MoO$_{18}$Sr$_6$W$_3$ (space group R3); DFT-PBEsol; volume: 13.3 Å^3/atom
Ni$_2$Si$_2$Zr (space group I4/mmm), (100) biaxial strain, ε = -1%; hybrid DFT (HSE06); volume: 13.4 Å^3/atom [lab value: unstrained Ni2Si2Zr (I4/mmm): volume 13.61 Å³/atom (diffraction)]
AgCoCuRu (space group Pmm2); r2SCAN+rVV10; volume: 13.5 Å^3/atom
CsF$_6$SnTl (space group P312); PBEsol+D3(BJ) (remark: doubtful: it relaxed to a cell whose proportions differ from the given one's by over 8%); volume: 20.3 Å^3/atom
CoRu$_7$Ta$_2$ (space group P3m1); hybrid DFT (HSE06) (remark: doubtful); volume: 14.1 Å^3/atom
O$_5$TaV (space group Pmc2$_1$), (001) biaxial strain, ε = +1.5%; DFT-PBEsol; volume: 15.8 Å^3/atom [lab value: unstrained O5TaV (Pnma): volume 16.19 Å³/atom (diffraction)]
ordered Zr$_{0.5}$Ti$_{2.5}$C$_2$ (space group P3m1); DFT (r2SCAN); volume: 12.9 Å^3/atom
CTe$_2$ (space group R$\bar{3}$m); r2SCAN+D3(BJ); volume: 36.0 Å^3/atom
AuV$_2$ (space group C2/m), (100) biaxial strain, ε = +1%; HISS; volume: 14.5 Å^3/atom
Fe$_5$InS$_8$ (space group C2/m); MACE-MPA-0 (machine-learned potential); volume: 15.6 Å^3/atom
AlHgZr$_2$ (space group P4/mmm); SOGGA; volume: 19.4 Å^3/atom
LiSb3O4Br2 (space group Amm2), +2% biaxial strain in the (100) plane; r2SCAN+D4+SOC; volume: 17.9 Å^3/atom